Computed values

Compound & Space group & System & Functional & Result & observed \\
\hline
Mg$_5$TeSe$_4$ & Immm, #71 & -1% (100) biaxial strain & HSE06 & calculated smallest direct gap 1.723 eV; hole mass (harmonic mean over directions) 0.434 m_e; energy relative to the unstrained cell 1.907 meV/atom; mean in-plane stress, positive in tension -1.399 GPa & - \\
KInSe2 & R-3m & - & mBEEF & calculated band gap 1.78 eV & KInSe2 (C2/c): band gap 2.71 eV (film, UV/visible spectroscopy) \\